formula & symmetry & system & measured & theory & remark & result \\
\hline
AgSSeY & P2₁, #4 & - & - & LAK & - & theoretical minimum direct band gap 1.644 eV \\
Ta2W3N5 & Amm2 & +2% biaxial strain in the (001) plane & - & v2-sregTM & - & N(E) within ~0.2 eV of E_F 0.432 states/eV per atom \\
BrC₅F₂I₂N & P2₁/c, #14 & lattice fixed to that of C₅H₂BrI₂N & - & HSE06+D3(BJ) & - & theoretical minimum direct band gap 3.706 eV \\
CdPd₅Zn₂ & P4/mmm, #123 & - & - & MACE-MPA-0 (machine-learned potential) & - & bulk modulus B_0 129 GPa \\
AlInS₂Te₂Zn & C2, #5 & - & - & DFT-r2SCAN & doubtful & hole conductivity effective mass (directional harmonic mean) 0.384 m0 \\
Fe₄Si₃Ti & P4/mmm, #123 & (001) biaxial strain, ε = +2% & - & DFT (LDA) & - & theoretical E_g 0.00 eV \\
C₇H₁₀O₅ & P1, #1 & external pressure of 4 GPa & C7H10O5 (P1) at ambient pressure: volume = 8.71 Å³/atom (100 K, diffraction) & r2SCAN+D3(BJ) & - & volume 7.0 Å3/atom \\
InO₄Sb & Cmmm, #65 & - & - & SG4 & - & volume 12.4 Å3/atom \\
Cd₂Se₃Te₂Zn₃ & R3m, #160 & external pressure of 2 GPa & - & DFT-HSE06 & - & relative volume change -3.614 % \\
Ga₅InSe₃Te₃ & Cm, #8 & external pressure of 1 GPa & - & HSE06+D3(BJ) & - & theoretical E_g 1.59 eV \\
Pb₄S₇Sn₃ & Imm2, #44 & under uniaxial strain of -1.5% in the [100] direction & - & DFT-PBEsol & - & elastic strain energy 1.112 meV per atom; uniaxial stress (+ tensile, − compressive) -0.951 GPa \\
Hf5SSe5Te4 & P3m1 & - & - & r2SCAN+D3(BJ) & - & heat of formation -1.35 eV per atom \\